Simulation summary

Bi<sub>2</sub>Sb<sub>2</sub>Se<sub>5</sub>S, freestanding sheet by DFT (PBE) → mixing energy relative to isostructural BiSbS<sub>3</sub> and BiSbSe<sub>3</sub> sheets -0.25 meV per atom
IrCu<sub>6</sub>Al (P4/mmm, #123), Ru substituting for Ir (RuIr), sublattice concentration 1/4 by DFT-LDA (remark: doubtful: it includes the strain energy of another functional's geometry) → energy of substitution 0.7 eV
FeMn (110) (Pm-3m, #221), film 5.9 angstroms in thickness by r2SCAN meta-GGA → workfunction 4.5 eV
Ca<sub>2</sub>PbO<sub>4</sub> (Pbam, #55), neutral Pb vacancy (VPb), 28 atoms per supercell by HSE06 hybrid DFT (remark: doubtful) → calculated widest band gap in the vicinity of the Fermi level 0.980 eV; vs experiment: undoped Ca2PbO4 (orthorhombic, Pbam): band gap = 2.94 eV (powder)
TiTaNbAl<sub>9</sub> (Cm, #8) by SevenNet-0 (machine-learned potential) → transverse wave speed c<sub>T</sub> in a polycrystalline solid 2.325 km/s, Debye temperature from elastic constants 310.9 K
ordered Hf<sub>0.5</sub>Ti<sub>0.5</sub>N (110) (P4/mmm, #123), film 10.9 angstroms in thickness by DFT (PBEsol) → D(E) averaged from about 0.2 eV below to about 0.2 eV above E<sub>F</sub> 0.393 states/eV per atom
ordered Ge<sub>0.5</sub>Si<sub>0.5</sub>O<sub>2</sub> (Cmmm, #65), N substituting for O (NO) (next to 2 Ge and 1 Si), sublattice concentration 1/16 by DFT (PBE) (remark: doubtful) → largest single-site spin moment (m<sub>max</sub>) 0.549 Bohr magnetons
NbSi<sub>2</sub>, slab cut parallel to the (0001) plane, ~9 Å thick by DFT (PBEsol) → D(E) averaged from about 0.2 eV below to about 0.2 eV above E<sub>F</sub> 0.774 states/eV per atom
Au3In (Pmmn), (100) surface, 7.1 Å film by DFT (PBEsol) → D(E) averaged from about 0.2 eV below to about 0.2 eV above E<sub>F</sub> 0.438 states/eV per atom
ordered Zr<sub>0.5</sub>Ti<sub>0.5</sub>O<sub>2</sub> (I-4m2, #119), Pd substituting for Ti (PdTi), sublattice concentration 1/5 by DFT (PBEsol) → a-axis length 3.904 Å, lattice constant c 10.11 Å, mean distance between the dopant and its 6 nearest neighbours 2.008 Å, atomic volume change ΔΩ/Ω<sub>0</sub> 0.520 %
YScInN3 (C2/m) by DFT (PBEsol) → electron effective mass m* 0.39 m_e
Ir<sub>2</sub>Co<sub>3</sub> (Immm, #71) by PET-OMat-S (machine-learned potential) (remark: without LO-TO splitting) → highest optical phonon frequency at Γ 241 1/cm
monoclinic InGaO3 (C2/m) by DFT (PBEsol) → formation energy from the elements -1.8 eV per atom
ordered SnS<sub>0.5</sub>Se<sub>0.5</sub>, freestanding sheet by HSE06 hybrid DFT → calculated VBM–CBM gap 1.5 eV
wurtzite AlP (P6<sub>3</sub>mc, #186) by PBE0@PBE → calculated VBM–CBM gap 3.3 eV; vs experiment: AlP (F-43m): band gap = 2.45 eV (300 K, indirect absorption edge)
YLuV<sub>2</sub>O<sub>8</sub> (I-4, #82) by DFT (PBE) → hole conductivity effective mass (directional harmonic mean) 2.193 m_e, Hill-averaged shear modulus G<sub>H</sub> 58.51 GPa, Young's modulus E in the Hill approximation 154.5 GPa, maximum phonon frequency at Γ (simulation cell) 807.5 1/cm, ΔE<sub>mix</sub> vs. I41/a YVO<sub>4</sub> and I41/a LuVO<sub>4</sub> 0.644 meV per atom, Poisson's ratio ν<sub>H</sub> in the Hill approximation 0.321